Simulation summary

At the HSEsol level, Ca2 Mo1 O5 (100) (space group C2, no. 5) (film thickness 8.6 Å) shows a conduction band minimum below the vacuum level of 1.93 eV.
At the r2SCAN+D3(BJ)-ATM level, F1 Se1 Zn1 (100) (space group C2, no. 5) (film thickness 17.0 Å) shows a conduction band minimum below the vacuum level of 4.32 eV.
According to N12, Ag2 Sr1 Te2 (101̄1) (space group P3̄m1, no. 164) (film thickness 10.6 Å) has a conduction band minimum below the vacuum level of 2.96 eV.
At the HSE06 level, the (11-20) surface of MgCdTe2 (space group R3m) (9.2 Å film) shows a conduction band minimum below the vacuum level of 3.36 eV.
According to HSE06, C1 Si2 Sn1 (100) (space group Fmm2, no. 42) (film thickness 9.2 Å) has a conduction band minimum below the vacuum level of 3.99 eV.
According to r2SCAN+rVV10, a 2D sheet of Mo1 Te2 (space group P6̄m2, no. 187) (4L) has a conduction band minimum below the vacuum level of 3.91 eV. In the lab, Mo1 Te2 (P63/mmc) shows an electron affinity of 4.14 eV (film, 5.6 nm, UPS valence edge combined with the Tauc gap).
According to HSE06, the (110) surface of AgSnSb (space group F-43m) (7.1 Å film) has a conduction band minimum below the vacuum level of 4.19 eV.
According to WC, Sn2 Te5 (010) (space group C2/m, no. 12) (film thickness 8.6 Å) has a conduction band minimum below the vacuum level of 4.03 eV.
According to SOGGA, Br6 K3 La1 (112̄0) (space group R3̄, no. 148) (film thickness 12.4 Å) has a conduction band minimum below the vacuum level of 2.87 eV.
According to PBEsol+D3(BJ), Ba2 O8 Si3 (001) (space group P2₁/c, no. 14) (film thickness 13.9 Å) has a conduction band minimum below the vacuum level of 2.09 eV.
At the HSE06 level, the (100) surface of In2Ga2AlN5 (space group C2) (3.7 Å film) shows a conduction band minimum below the vacuum level of 3.56 eV.
According to PBE0@PBE, Cd1 Se3 Zn2 (112̄0) (space group P3m1, no. 156) (film thickness 4.1 Å) has a conduction band minimum below the vacuum level of 3.00 eV.
At the r2SCAN+rVV10 level, a sheet of CaBi2O4 (space group R-3m) (2 layers) shows a conduction band minimum below the vacuum level of 2.10 eV.
At the HSEsol level, a 2D sheet of I3 Y1 shows a conduction band minimum below the vacuum level of 3.23 eV.
According to r2SCAN, Ba1 O3 Pd1 (112̄0) (space group P6₃mc, no. 186) (film thickness 8.5 Å) has a conduction band minimum below the vacuum level of 3.88 eV.
According to HISS, Br6 Cs2 Mn1 Sr1 (101̄0) (space group P3̄m1, no. 164) (film thickness 20.0 Å) has a conduction band minimum below the vacuum level of 1.51 eV.
At the HISS level, Cd4 Mg1 Te5 (112̄0) (space group R3m, no. 160) (film thickness 9.2 Å) shows a conduction band minimum below the vacuum level of 3.47 eV.
At the MS0 level, Al2 Ga1 In3 N6 (100) (space group C2, no. 5) (film thickness 9.9 Å) shows a conduction band minimum below the vacuum level of 4.17 eV.
According to LDA, Ca4 Pb1 Te5 (110) (space group I4/mmm, no. 139) (film thickness 9.5 Å) has a conduction band minimum below the vacuum level of 3.70 eV.
At the r2SCAN+D3(BJ) level, a sheet of PdSnSe4 (space group C2/m) (1 layer) shows a conduction band minimum below the vacuum level of 5.21 eV.
At the HSE06 level, a (100) film of Pb4CdTe5 (about 8 Å thick ({322} on the underlying cubic axes), with S for the outermost Te) shows a conduction band minimum below the vacuum level of 3.92 eV.
At the HSE06+D3(BJ) level, a 2D sheet of Br2 Cl1 Y1 (space group C2/m, no. 12) (3L) shows a conduction band minimum below the vacuum level of 3.14 eV.
At the LDA level, a 2D sheet of In4 S1 Se3 (remark: doubtful) shows a conduction band minimum below the vacuum level of 4.80 eV.
According to HSE06+D3, a 2D sheet of Ga2 I6 Sn1 (space group R3, no. 146) (4L) has a conduction band minimum below the vacuum level of 3.43 eV.